- Li4PbBi3 (I4/mmm): PBEsol shear modulus 14 GPa, Young's modulus 38 GPa
- BaAg8 (Imm2): r²SCAN shear modulus 18 GPa, Young's modulus 49 GPa
- InTe3 (Im-3m): r2SCAN+rVV10 shear modulus 16 GPa, Young's modulus 43 GPa
- dibismuth tritelluride (P-3m1): r2SCAN+rVV10 shear modulus 15 GPa, Young's modulus 37 GPa; vs expt.: Bi2Te3 (R-3m): shear modulus 18 GPa (polycrystal, 300 K, resonant ultrasound), Young's modulus 32.4 GPa (single crystal, bulk, nanoindentation)